Simulation summary

* Na₂O₂ in Immm, #71: r2SCAN shear modulus 28 GPa, Young's modulus 71 GPa
* PbPd₂O₆ in R3̄, #148: r²SCAN+rVV10 net moment 0.00 μB per atom
* Ti₂F₇ in I4/mmm, #139: r²SCAN+U (remark: the magnetic order is undecided) largest atomic moment 0.35 μB, magnetisation 0.10 T, size of the spin polarisation at Fermi level 100 %, lead of parallel spins over the best other order 0.0 meV per magnetic atom
* Au₂InAl₂ in P6₃/mmc, #194: r2SCAN volume 19.8 Å³ per atom
* Ir2VGa in Fm-3m: r2SCAN shear modulus 61.7 GPa
* ZnSi₂N₂Br₄ in P2₁, #4: r2SCAN density 3.80 g/cm³, energy above competing phases 14 meV/atom, cohesive energy 3.94 eV/atom
* FeAlO₂(OH)₂ in Cc, #9: r²SCAN+U volume 7.7 Å³ per atom
* TlAu2I3 in P-421m: r²SCAN+rVV10 density 7.82 g/cm³, energy above competing phases 63 meV/atom, cohesive energy 2.60 eV/atom
* Re₆OsPd in P6̄m2, #187: r2SCAN energy of formation -0.05 eV per atom
* (NH₄)₂(Br₃)Br in P222₁, #17: r²SCAN+rVV10 density 2.84 g/cm³, energy above competing phases 19 meV/atom, cohesive energy 2.94 eV/atom
* LaMn₃Cr₄O₁₂ in Im3̄, #204: r2SCAN volume 10.1 Å³ per atom
* Os₃As₄Te₂ in P2₁/c, #14: r2SCAN energy of formation -0.27 eV per atom
* LiZnVO₄ in I4̄, #82: HSE06 calculated band gap 4.84 eV
* dwornikite (NiSO₄·H₂O): r²SCAN+rVV10 calculated least direct gap 3.21 eV
* MgAl₂S₄ in I4̄, #82, start: r²SCAN: G0W0 from r²SCAN least direct gap by G0W0 from r2SCAN 5.40 eV, excess of the least direct gap over the band gap by G0W0 from r2SCAN 0.04 eV [experiment: MgAl2S4 (Pnma): band gap 4.33 eV (single crystal, 13 K, optical absorption)]
* AcMnO₃ in Imma, #74: r2SCAN energy of formation -3.02 eV per atom
* Cs2HgHfO4 in P4/mmm: r2SCAN volume 18.9 Å³ per atom
* BaGa₂GeTe₆ in P1, #1: r²SCAN+rVV10 net moment 0.00 μB per atom
* RbAcMg2S4 in R-3m: G0W0 from r²SCAN least direct gap by G0W0 from r2SCAN 4.75 eV, excess of the least direct gap over the band gap by G0W0 from r2SCAN 0.15 eV
* Ti₂Mn₂SiC₃ in P6₃/mmc, #194: r2SCAN volume 10.4 Å³ per atom
* AgV₂S₄ in C2/m, #12: r2SCAN energy of formation -0.91 eV per atom
* ZrCu₂ in I4/mmm, #139: r2SCAN energy of formation -0.11 eV per atom
* Ba₂CoNbO₆ in Fm3̄m, #225: PBEsol, fully quasi-harmonic mean linear thermal expansion at 300 K in the full quasi-harmonic approximation by PBEsol 9.6 10⁻⁶/K
* B-type Tm₂O₃: r2SCAN energy of formation -3.96 eV per atom [experiment: Tm2O3 (Ia-3): formation enthalpy -1889.9 kJ/mol (298 K)]